According to r2SCAN+rVV10, Ru3Ir [Pmm2] (remark: doubtful) has a mean Fermi velocity of 5.636 10⁵ m/s.

At the r2SCAN+D4 level, Li2Ga2SSe3 [P3m1] shows a volume of 20 Å³/atom.

According to GFN1-xTB (tight binding), 8H-SiC (uniaxial [11-20] strain of +1.5%) has an energy relative to the unstrained cell of 2.740 meV/atom and a uniaxial stress, positive in tension of 5.165 GPa.

At the GGA-PBE level, Sn6S3Se2Te [P4/mmm] shows a formation energy of -0.4 eV/atom.

At the GGA-PBEsol level, baddeleyite-type TiO2 [P21/c] (-1.6% biaxial strain in the (001) plane) shows a longest distance from O to its first shell of neighbours of 2.139 Å and a strain normal to the (001) plane of 1.317 %.

At the GGA-PBE level, InAlAsSb [Pmm2] shows a lattice constant a of 4.357 Å, a lattice constant b of 4.377 Å, a lattice constant c of 12.32 Å, a density of 4.784 g/cm³, a mean distance to the nearest neighbour of 2.643 Å and a shortest distance from As to its first shell of neighbours of 2.537 Å.

According to GGA-PBEsol, B2NP [P3m1] (remark: without LO-TO splitting) has a highest zone-center phonon frequency of 964 cm-1.

At the GGA-PBEsol level, W6Mo [Fmmm] (-2% biaxial strain in the (010) plane) shows a volume of 15 Å³/atom.

At the GGA-PBEsol level, Ni shows an elastic constant C12 of 187.4 GPa, an elastic constant C44 of 151.6 GPa and a largest spin moment on one atom of 0.662 μB. Measurements on Ni (Fm-3m) find a C12 of 154.9 GPa (fcc, 298 K), a C44 of 124.7 GPa (fcc) and an ordered moment of 0.6 μB (fcc, for Ni, 0 K, neutron diffraction).

At the r2SCAN+rVV10 level, CoPd2NiGe4 [Pm] (biaxial ε∥ = -1%, (001) plane) shows a density of states within about 0.2 eV of the Fermi level of 0.306 states/eV per atom.

At the GGA-PBE level, La2Ge [P63/mmc] shows a density of 6.804 g/cm³, a mean distance to the nearest neighbour of 3.208 Å, a lattice constant a of 5.383 Å, a lattice constant c of 6.817 Å and a mean distance from the Ge site to its 11 nearest neighbours of 3.401 Å.

At the PET-OMAD-S (machine-learned potential) level, ZrC [F-43m] (cell parameters taken from SnC) shows a shear modulus (Hill average) of 42.23 GPa, a Young's modulus (Hill average) of 116.0 GPa, an elastic constant C11 of 190.5 GPa, an elastic constant C12 of 134.1 GPa and an elastic constant C44 of 55.32 GPa. Measurements on unstrained ZrC (Fm-3m) find a shear modulus of 172 GPa (single crystal, 298 K, carbon-deficient, C/Zr 0.94-0.89). Measurements on unstrained ZrC (cubic, Fm-3m) find a Young's modulus of 414 GPa.

At the PET-OMAD-S (machine-learned potential) level, tetragonal BaTiO3 (biaxial ε∥ = -1%, (001) plane) shows a volume of 13 Å³/atom. In the lab, unstrained BaTiO3 (P4mm) shows a volume of 12.86 Å³/atom (diffraction).

According to GGA-PBE, Ba3SrO4 [Pm-3m] (+2.25% shear strain between [110] and [001]) has a mean distance to the nearest neighbour of 2.753 Å, a shortest distance from O to its first shell of neighbours of 2.753 Å and a longest distance from O to its first shell of neighbours of 2.753 Å.

At the GW (G₀W₀@PBE) level, InAlSb2 [P-4m2] shows a calculated band gap of 0.8 eV.

At the LDA level, In4TeSeS2 [R3m] shows a volume of 28 Å³/atom.